First-principles data

Sc2RuIn (P4/mmm) (at 1.5 GPa) was studied in PET-OMat-S (machine-learned potential), where its volume equals 19.3 Å³/atom. As measured, Sc2RuIn (P4/mmm) at ambient pressure has a volume of 19.23 Å³/atom (293 K, diffraction). Nb3Pb (Cmcm) was studied in DFT-PBEsol, where its mass density equals 10.65 g/cm³, its mean nearest-neighbour distance equals 2.781 Å, its a equals 5.821 Å, its cell parameter along the b axis equals 10.65 Å, its lattice parameter c equals 4.885 Å and its mean distance d_avg of the 10 nearest atoms from the Nb site equals 2.947 Å. TiCoAl (I4mm) (-0.5% uniaxial deformation along [001]) was studied in HISS, where its volume equals 13.1 Å³/atom. Within DFT-r2SCAN, Ta2W2Cu (I4/mmm) (remark: without LO-TO splitting) is found to have a maximum zone-center phonon frequency (no LO-TO splitting) of 204 1/cm. LaScS2 (R3m) (on the lattice of LaYS2) was studied in AM05, where its D(E) averaged from about 0.2 eV below to about 0.2 eV above EF equals 0.369 states/eV per atom. TaMo5Rh2 (P-4m2) was studied in MACE-MPA-0 (machine-learned potential), where its K0 equals 264 GPa. Within r2SCAN+SOC, YInCu (I4mm) is found to have a formation energy from the elements of -0.29 eV/atom. YTi2InC (P4/mmm) was studied in SCAN (remark: doubtful: it includes the strain energy of another functional's geometry), where its formation energy from the elements equals -0.58 eV/atom. Within MACE-MPA-0 (machine-learned potential), Sn2Ge4Se2TeS3 (Cm) is found to have a volume of 24.7 Å³/atom. Within DFT-HSE06, Li2TaBiO6 (R3) is found to have a theoretical band-gap energy of 3.27 eV. Within RPA@r2SCAN, CaCuAs (P63/mmc) is found to have a formation energy from the elements of -0.91 eV/atom. Ba3Sr3P3ICl2 (Cm) (under biaxial strain of -2.4% in the (001) plane) was studied in DFT-r2SCAN (remark: without LO-TO splitting), where its maximum zone-center phonon frequency (no LO-TO splitting) equals 259 1/cm. Within DFT-PBEsol, Li2AlIrO4 (P2/m) (under biaxial strain of +2% in the (100) plane) is found to have a total energy per atom referenced to zero strain of 8.509 meV atom⁻¹ and an average in-plane stress (σxx + σyy)/2 (tensile > 0) of 7.492 GPa. Cu3Si (Pmmm) was studied in DFT-r2SCAN, where its formation energy from the elements equals 0.02 eV/atom. In experiments on Cu3Si (phase not stated), the formation enthalpy is -13.6 kJ/mol. Cs4ZnSb2 (R-3m) (constrained to the Fr4ZnSb2 lattice) was studied in PET-MAD-S 1.6 (machine-learned potential) (remark: without LO-TO splitting), where its maximum zone-center phonon frequency (no LO-TO splitting) equals 284 1/cm. Within TM, ScFeGa5 (P4/mmm) is found to have a volume of 15.6 Å³/atom.